crystal & space group & case & theory & remark & result & experiment \\
\hline
alabandite (MnS) & - & - & DFT-r2SCAN & - & theoretical smallest direct gap 2.14 eV & - \\
NaCdBi & F$\bar{4}$3m & - & r²SCAN+rVV10 & - & shear elastic modulus 18 GPa; E-modulus 46 GPa & - \\
Ta$_{2}$Mo$_{2}$C$_{3}$ & R$\bar{3}$m & - & DFT-r2SCAN & - & bulk modulus K 301 GPa & - \\
SrBiMnFeO$_{6}$ & R3 & - & r²SCAN+U & - & E(trial's own order) − E(lowest order found, collinear or not) 0.0 meV per magnetic atom; frozen-geometry noncollinear (NCL) energy gain 0.0 meV per magnetic atom; E(lowest collinear) − E(noncollinear) 0.0 meV per magnetic atom; E(lowest coplanar or collinear) − E(noncoplanar) 0.0 meV per magnetic atom; stabilisation of the most favourable collinear or non-collinear magnetic structure with respect to FM 0.0 meV per magnetic atom; net magnetization after relaxing the spin orientations 0.80 T & - \\
Cu$_{5}$FeRh$_{6}$O$_{13}$ & P3m1 & - & r²SCAN+U & - & density ρ 6.84 g/cm3; formation energy with respect to competing phases 15 meV/atom & - \\
Tl3In2O5(OH)5 & Pmn21 & - & r²SCAN+rVV10 & - & density ρ 7.86 g/cm3; formation energy with respect to competing phases 11 meV/atom; cohesive energy (E$_{coh}$) 3.84 eV per atom & - \\
Ti2CO2 & Pmmn & - & r²SCAN+rVV10 & - & cell volume per atom 10.9 Å³/atom & - \\
Na$_{4}$CdO$_{3}$ & Imm2 & - & derived from G0W0@HSE06 & - & G0W0 correction to the HSE06 band gap 1.27 eV & - \\
Cs$_{2}$Ti$_{2}$NbTe$_{5}$ & P$\bar{6}$m2 & double counting: fixed, bands: r2scan, kelvin: 600 & r²SCAN+DMFT at 600 K with no U on the anions and a fixed double counting & - & magnetic-ion character at the poorer band edge in DMFT, set to 0 if gapless or if a wide band determines the gap 0.00 % & - \\
Hf$_{2}$Te$_{5}$ & C2/m & - & r²SCAN+rVV10 & - & cell volume per atom 31.9 Å³/atom & - \\
cubic Cs1 F6 Fr2 Sc1 & Fm-3m, #225 & - & DFT-r2SCAN & - & E$_{f}$ -3.51 eV per atom & - \\
MnO & P6$_{3}$/mmc & - & DFT-HSE06 & - & average altermagnetic spin splitting (HSE06) 0.025 eV & - \\
Chevrel phase CaMo$_{6}$S$_{8}$ & - & - & DFT-r2SCAN & - & density ρ 5.16 g/cm3; formation energy with respect to competing phases -17 meV/atom; cohesive energy (E$_{coh}$) 5.00 eV per atom; DOS at the Fermi level 0.68 per eV per atom & - \\
CaIn2TiO6 & Pc & - & DFT-r2SCAN & - & E$_{f}$ -2.60 eV per atom & - \\
CaPd$_{4}$Si$_{2}$ & P4$_{2}$/mnm & - & DFT-r2SCAN & - & shear elastic modulus 47 GPa; E-modulus 127 GPa & - \\
Re(NH$_{3}$)$_{2}$O(OH)$_{2}$·2H$_{2}$O & P2$_{1}$/c & - & r²SCAN+rVV10 & - & maximum atomic magnetic moment μ$_{max}$ 1.07 Bohr magnetons; net magnetization 0.00 T & - \\
ordered Sc$_{0.8}$Al$_{0.2}$N & Pmn2$_{1}$ & - & DFT-r2SCAN & - & cell volume per atom 11.2 Å³/atom & - \\
CoBTe$_{3}$ & P2$_{1}$ & - & r²SCAN+rVV10 & - & cell volume per atom 21.5 Å³/atom & - \\
monoclinic CrS & - & - & DFT-HSE06 & - & cell volume per atom 17.4 Å³/atom & CrS (P63/mmc): volume 14.81 Å³/atom (diffraction) \\
NiSiO4 & P-1 & - & r²SCAN+U & - & density ρ 3.63 g/cm3; formation energy with respect to competing phases 27 meV/atom & - \\
CuCdSi$_{3}$As$_{5}$ & Pna2$_{1}$ & - & r²SCAN+rVV10 & - & E$_{f}$ -0.12 eV per atom & - \\
Sr$_{2}$Ti$_{2}$AsF$_{5}$ & Fmm2 & - & r²SCAN+U & - & E$_{f}$ -3.03 eV per atom & - \\
NiZrSe$_{5}$ & P2$_{1}$/m & - & r²SCAN+rVV10 & - & density ρ 5.76 g/cm3; formation energy with respect to competing phases 45 meV/atom; cohesive energy (E$_{coh}$) 4.30 eV per atom & - \\
MoTcO$_{5}$ & C2/c & - & DFT-HSE06 & - & theoretical smallest direct gap 1.48 eV & - \\
ZnFeIn$_{2}$Ga$_{2}$O$_{7}$N & Cm & - & r²SCAN+U & - & density ρ 6.31 g/cm3; formation energy with respect to competing phases 112 meV/atom & - \\
monoclinic Co1 Ga1 Sb2 & Pm, #6 & - & r²SCAN+rVV10 & the magnetic order is undecided & net magnetization 0.00 μB per atom & - \\
Zr$_{3}$Co$_{3}$GaGe$_{2}$ & P$\bar{6}$2m & (11$\bar{2}$0) surface plane & DFT-r2SCAN & - & surface energy 2.29 J m-2 & - \\
Sr2Hf3S8 & C2/m & - & DFT-HSE06 & - & theoretical band gap 2.59 eV & - \\
Co$_{2}$Pd$_{7}$Te$_{6}$ & C2 & - & DFT-r2SCAN & - & E$_{f}$ -0.26 eV per atom & - \\
CrRu & Pmma & - & DFT-r2SCAN & - & shear elastic modulus 69 GPa; E-modulus 185 GPa & - \\
TiSnWO7 & P-1 & - & DFT-r2SCAN & - & E$_{f}$ -2.46 eV per atom & - \\
SrNi$_{2}$O$_{4}$ & P$\bar{1}$ & - & r²SCAN+U & - & bulk modulus K 129 GPa & - \\